{"formula": "orthorhombic Cu₅ZnP₂BiAs", "sg": "Amm2, no. 38", "xc": "DFT-PBEsol", "mass density [g/cm^3]": 7.711, "nearest-neighbor distance averaged over all atoms [angstrom]": 2.385, "unit cell dimension a [angstrom]": 4.822, "b-axis lattice constant [angstrom]": 7.991, "c-axis lattice parameter [angstrom]": 8.147, "average distance from the Cu site to the atoms in its nearest-neighbour shell [angstrom]": 2.395}
{"formula": "monoclinic TaMoS₂Se₂", "sg": "Pm, no. 6", "xc": "PBE+D3(BJ)", "mass density [g/cm^3]": 7.277, "nearest-neighbor distance averaged over all atoms [angstrom]": 2.469, "unit cell dimension a [angstrom]": 5.709, "b-axis lattice constant [angstrom]": 3.300, "c-axis lattice parameter [angstrom]": 6.364, "angle β between the conventional lattice vectors a and c [degrees]": 108.3}
{"formula": "Fe2PtNi", "sg": "Pmmm", "xc": "DFT-PBEsol", "mass density [g/cm^3]": 12.47, "nearest-neighbor distance averaged over all atoms [angstrom]": 2.481, "unit cell dimension a [angstrom]": 2.613, "b-axis lattice constant [angstrom]": 3.614, "c-axis lattice parameter [angstrom]": 5.151, "⟨dNN⟩ (Ni site, 12-fold coordination) [angstrom]": 2.554}
{"formula": "rhombohedral Pb₂HfSnO₆", "sg": "R3m, no. 160", "xc": "DFT-PBE", "mass density [g/cm^3]": 9.248, "nearest-neighbor distance averaged over all atoms [angstrom]": 2.139, "unit cell dimension a [angstrom]": 5.867, "c-axis lattice parameter [angstrom]": 14.59, "⟨dNN⟩ (Hf site, 6-fold coordination) [angstrom]": 2.092}
{"formula": "In2CO", "sg": "P3m1", "xc": "DFT-r2SCAN", "mass density [g/cm^3]": 6.490, "nearest-neighbor distance averaged over all atoms [angstrom]": 2.191, "unit cell dimension a [angstrom]": 3.677, "c-axis lattice parameter [angstrom]": 5.629, "⟨dNN⟩ (In site, 4-fold coordination) [angstrom]": 2.211}
{"formula": "Li2Pd3SeO8", "sg": "R-3m", "xc": "DFT-PBE", "mass density [g/cm^3]": 5.408, "nearest-neighbor distance averaged over all atoms [angstrom]": 1.924, "unit cell dimension a [angstrom]": 6.042, "c-axis lattice parameter [angstrom]": 15.74, "⟨dNN⟩ (Se site, 6-fold coordination) [angstrom]": 1.843}
{"formula": "tetragonal ZnCr₂O₄", "sg": "I4₁/amd, no. 141", "xc": "DFT-PBEsol", "mass density [g/cm^3]": 5.469, "nearest-neighbor distance averaged over all atoms [angstrom]": 1.961, "unit cell dimension a [angstrom]": 5.895, "c-axis lattice parameter [angstrom]": 8.156, "⟨dNN⟩ (Cr site, 6-fold coordination) [angstrom]": 1.981, "measured": "a = 5.889, c = 8.317 Å (6.9 K, synchrotron X-ray powder diffraction); ZnCr2O4 (Fd-3m): density = 5.367 g/cm³"}
{"formula": "tetragonal BaMnIrAs₂", "sg": "I4̄m2, no. 119", "xc": "DFT-PBE", "mass density [g/cm^3]": 8.235, "nearest-neighbor distance averaged over all atoms [angstrom]": 2.664, "unit cell dimension a [angstrom]": 4.007, "c-axis lattice parameter [angstrom]": 13.42, "⟨dNN⟩ (Ir site, 4-fold coordination) [angstrom]": 2.478}
{"formula": "cubic NiZn₄", "sg": "Im3̄m, no. 229", "xc": "DFT-PBEsol", "mass density [g/cm^3]": 6.612, "nearest-neighbor distance averaged over all atoms [angstrom]": 2.355, "unit cell dimension a [angstrom]": 5.438, "⟨dNN⟩ (Zn site, 2-fold coordination) [angstrom]": 2.355}
{"formula": "rhombohedral Ta₃Ni₈Al", "sg": "R3m, no. 160", "xc": "DFT-PBEsol", "mass density [g/cm^3]": 11.72, "nearest-neighbor distance averaged over all atoms [angstrom]": 2.474, "unit cell dimension a [angstrom]": 4.705, "c-axis lattice parameter [angstrom]": 23.04, "⟨dNN⟩ (Ni site, 6-fold coordination) [angstrom]": 2.352}
{"formula": "monoclinic TaMo₅", "sg": "P2/m, no. 10", "xc": "DFT (LDA)", "mass density [g/cm^3]": 11.84, "nearest-neighbor distance averaged over all atoms [angstrom]": 2.689, "unit cell dimension a [angstrom]": 2.720, "b-axis lattice constant [angstrom]": 4.428, "c-axis lattice parameter [angstrom]": 7.694, "angle β between the conventional lattice vectors a and c [degrees]": 90.08}
{"formula": "Nb2S3Se", "sg": "P-6m2", "case": "P3m1 order with 15% unlike pairs", "xc": "PBE+D3(BJ)", "mass density [g/cm^3]": 5.173, "nearest-neighbor distance averaged over all atoms [angstrom]": 2.498, "unit cell dimension a [angstrom]": 3.330, "c-axis lattice parameter [angstrom]": 24.13}
{"formula": "monoclinic HfTi₂VN₄", "sg": "P2/m, no. 10", "xc": "DFT-PBE", "mass density [g/cm^3]": 7.850, "nearest-neighbor distance averaged over all atoms [angstrom]": 2.140, "unit cell dimension a [angstrom]": 5.260, "b-axis lattice constant [angstrom]": 3.066, "c-axis lattice parameter [angstrom]": 5.310, "angle β between the conventional lattice vectors a and c [degrees]": 109.6}
{"formula": "gamma''-NbNi₃", "xc": "DFT-PBE", "mass density [g/cm^3]": 9.011, "nearest-neighbor distance averaged over all atoms [angstrom]": 2.572, "unit cell dimension a [angstrom]": 3.637, "c-axis lattice parameter [angstrom]": 7.493, "⟨dNN⟩ (Nb site, 12-fold coordination) [angstrom]": 2.598, "measured": "a = 3.62, c = 7.41 Å (D022)"}
{"formula": "TaSbO5", "sg": "Amm2", "xc": "DFT-PBE", "mass density [g/cm^3]": 6.432, "nearest-neighbor distance averaged over all atoms [angstrom]": 1.939}
{"formula": "tetragonal Y₄Pd₄SiBi", "sg": "P4/m, no. 83", "xc": "DFT-PBE", "mass density [g/cm^3]": 7.692, "nearest-neighbor distance averaged over all atoms [angstrom]": 2.824, "unit cell dimension a [angstrom]": 7.519, "c-axis lattice parameter [angstrom]": 3.888, "⟨dNN⟩ (Si site, 4-fold coordination) [angstrom]": 2.847}
{"formula": "rhombohedral Zn₂Si₂C₃", "sg": "R3m, no. 160", "xc": "DFT-PBEsol", "mass density [g/cm^3]": 4.755, "nearest-neighbor distance averaged over all atoms [angstrom]": 1.908, "unit cell dimension a [angstrom]": 3.245, "c-axis lattice parameter [angstrom]": 25.62, "⟨dNN⟩ (Si site, 4-fold coordination) [angstrom]": 1.955}
{"formula": "In2AlNSb2", "sg": "Cm", "xc": "DFT-PBEsol", "mass density [g/cm^3]": 5.719, "nearest-neighbor distance averaged over all atoms [angstrom]": 2.257, "unit cell dimension a [angstrom]": 13.64, "b-axis lattice constant [angstrom]": 4.131, "c-axis lattice parameter [angstrom]": 5.798, "angle β between the conventional lattice vectors a and c [degrees]": 114.0}
{"formula": "monoclinic In₂GaSb₂As", "sg": "Cm, no. 8", "xc": "DFT-PBE", "mass density [g/cm^3]": 5.361, "nearest-neighbor distance averaged over all atoms [angstrom]": 2.632, "unit cell dimension a [angstrom]": 14.84, "b-axis lattice constant [angstrom]": 4.486, "c-axis lattice parameter [angstrom]": 6.351, "angle β between the conventional lattice vectors a and c [degrees]": 115.1}
{"formula": "rhombohedral CuGe₄Se₃Te₂", "sg": "R3m, no. 160", "xc": "DFT-PBEsol", "mass density [g/cm^3]": 6.474, "nearest-neighbor distance averaged over all atoms [angstrom]": 2.750, "unit cell dimension a [angstrom]": 3.945, "c-axis lattice parameter [angstrom]": 48.32, "⟨dNN⟩ (Cu site, 3-fold coordination) [angstrom]": 2.583}
{"formula": "tetragonal ordered Ge₀.₅Si₀.₅O₂", "sg": "I4₁/amd, no. 141", "xc": "DFT-PBEsol", "mass density [g/cm^3]": 4.910, "nearest-neighbor distance averaged over all atoms [angstrom]": 1.673, "unit cell dimension a [angstrom]": 5.993, "c-axis lattice parameter [angstrom]": 6.204, "⟨dNN⟩ (Ge site, 8-fold coordination) [angstrom]": 2.085}
{"formula": "monoclinic FePSe₃", "sg": "C2/m, no. 12", "xc": "rev-vdW-DF2", "mass density [g/cm^3]": 5.408, "nearest-neighbor distance averaged over all atoms [angstrom]": 2.328, "unit cell dimension a [angstrom]": 6.165, "b-axis lattice constant [angstrom]": 10.72, "c-axis lattice parameter [angstrom]": 6.378, "angle β between the conventional lattice vectors a and c [degrees]": 109.4}
{"formula": "double perovskite Ca₂TiSiO₆", "case": "+1.2% axial strain in the [001] direction", "xc": "DFT-PBE", "mass density [g/cm^3]": 3.972, "nearest-neighbor distance averaged over all atoms [angstrom]": 1.979, "shortest Ti–X distance (X in the first shell) [angstrom]": 1.943, "longest Ti–neighbour distance in the first coordination sphere [angstrom]": 1.971, "avg. transverse strain εT [%]": -0.315}
{"formula": "orthorhombic GeScInTe₄", "sg": "Cccm, no. 66", "xc": "DFT-PBE", "mass density [g/cm^3]": 5.789, "nearest-neighbor distance averaged over all atoms [angstrom]": 2.951, "unit cell dimension a [angstrom]": 8.331, "b-axis lattice constant [angstrom]": 12.08, "c-axis lattice parameter [angstrom]": 8.466}
{"formula": "Sr2AlTaSe6", "sg": "C2/m", "xc": "DFT-PBEsol", "mass density [g/cm^3]": 5.812, "nearest-neighbor distance averaged over all atoms [angstrom]": 2.631, "unit cell dimension a [angstrom]": 12.06, "b-axis lattice constant [angstrom]": 6.980, "c-axis lattice parameter [angstrom]": 7.169, "angle β between the conventional lattice vectors a and c [degrees]": 125.8}
{"formula": "trigonal ordered WSe₁.₅Te₀.₅", "sg": "P3̄m1, no. 164", "case": "P3̄m1 ordering, 5% unlike pairs", "xc": "PBE+D3(BJ)", "mass density [g/cm^3]": 9.696, "nearest-neighbor distance averaged over all atoms [angstrom]": 2.569, "unit cell dimension a [angstrom]": 3.332, "c-axis lattice parameter [angstrom]": 26.08}
{"formula": "trigonal ordered Ga₀.₅In₀.₅N", "sg": "P3m1, no. 156", "xc": "DFT (LDA)", "mass density [g/cm^3]": 6.755, "nearest-neighbor distance averaged over all atoms [angstrom]": 1.977, "unit cell dimension a [angstrom]": 3.324, "c-axis lattice parameter [angstrom]": 5.460, "⟨dNN⟩ (Ga site, 4-fold coordination) [angstrom]": 1.981}
{"formula": "hexagonal MoVS₄", "sg": "P6̄m2, no. 187", "xc": "rev-vdW-DF2", "mass density [g/cm^3]": 4.365, "nearest-neighbor distance averaged over all atoms [angstrom]": 2.380, "unit cell dimension a [angstrom]": 3.164, "c-axis lattice parameter [angstrom]": 12.07, "⟨dNN⟩ (S site, 3-fold coordination) [angstrom]": 2.380}
{"formula": "tetragonal TiMoCu₂", "sg": "P4mm, no. 99", "xc": "DFT-PBEsol", "mass density [g/cm^3]": 8.229, "nearest-neighbor distance averaged over all atoms [angstrom]": 2.591, "unit cell dimension a [angstrom]": 3.144, "c-axis lattice parameter [angstrom]": 5.531, "⟨dNN⟩ (Mo site, 10-fold coordination) [angstrom]": 2.668}
{"formula": "tetragonal GeWO₅", "sg": "I4mm, no. 107", "xc": "DFT-PBEsol", "mass density [g/cm^3]": 4.934, "nearest-neighbor distance averaged over all atoms [angstrom]": 1.808, "unit cell dimension a [angstrom]": 5.065, "c-axis lattice parameter [angstrom]": 8.830, "⟨dNN⟩ (Ge site, 5-fold coordination) [angstrom]": 1.813}
{"formula": "Ta2NbN3", "sg": "R32", "xc": "DFT (LDA)", "mass density [g/cm^3]": 13.16, "nearest-neighbor distance averaged over all atoms [angstrom]": 2.198, "unit cell dimension a [angstrom]": 5.042, "c-axis lattice parameter [angstrom]": 8.545, "⟨dNN⟩ (Nb site, 6-fold coordination) [angstrom]": 2.208}
{"formula": "cubic Rb₄ZrSe₄", "sg": "P4̄3m, no. 215", "case": "+2% isotropic strain within the (110) plane", "xc": "DFT-PBEsol", "mass density [g/cm^3]": 3.660, "nearest-neighbor distance averaged over all atoms [angstrom]": 2.952, "shortest Zr–X distance (X in the first shell) [angstrom]": 2.530, "longest Zr–neighbour distance in the first coordination sphere [angstrom]": 2.532, "strain along the (110) plane normal [%]": -1.633}